CoVO4 (space group Cmmm) (-2% biaxial strain in the (100) plane) was studied in DFT (r2SCAN), where its lattice parameter along the a axis equals 6.218 Å, its lattice parameter b equals 6.122 Å, its unit-cell edge length c equals 2.772 Å, its volumetric mass density equals 5.473 g/cm^3, its ⟨d<sub>NN</sub>⟩ equals 1.844 Å and its min. O–1NN distance equals 1.833 Å.

MnNi6In (space group P4/mmm) was studied in SevenNet-0 (machine-learned potential), where its cell volume per atom equals 12 Å^3/atom.

Within DFT (LDA), TiPt<sub>2</sub>S<sub>2</sub>Se<sub>4</sub> (space group P-3m1, no. 164) (ε<sub>biax</sub> = +2% in the (0001) plane, all other strains zero) is found to have a D(E) averaged from about 0.2 eV below to about 0.2 eV above E<sub>F</sub> of 0.308 states/eV per atom.

Within DFT-PBEsol, Ti<sub>2</sub>NbCoSi<sub>4</sub> (space group Pmmm, no. 47) is found to have a cell volume per atom of 14 Å^3/atom.

Within DFT-PBEsol, Ca<sub>2</sub>NiN<sub>2</sub> (space group I4/mmm, no. 139) (+1.2% shear deformation between [001] and [110]) (remark: doubtful: it relaxed to a cell whose proportions differ from the given one's by over 8%) is found to have a total magnetic moment per atom of 0.0 Bohr magnetons per atom.

Within PBEsol+D3(BJ), CaC<sub>2</sub> (space group I4/mmm, no. 139) (under 2 GPa pressure) is found to have a cell volume per atom of 14 Å^3/atom. In experiments on CaC2 (P-1) at ambient pressure, the volume is 16.32 Å³/atom (diffraction).

Within DFT (LDA), CSe2 (space group P42/mnm) (at 1.5 GPa) is found to have a cell volume per atom of 23 Å^3/atom.

VFe<sub>6</sub>Ni<sub>7</sub> (space group P4/mmm, no. 123) was studied in BEEF-vdW, where its D(E) averaged from about 0.4 eV below to about 0.4 eV above E<sub>F</sub> equals 0.785 states/eV per atom, its spin polarisation near the Fermi level equals -27.71 % and its largest local spin magnetic moment μ<sub>spin</sub> equals 2.579 μ_B.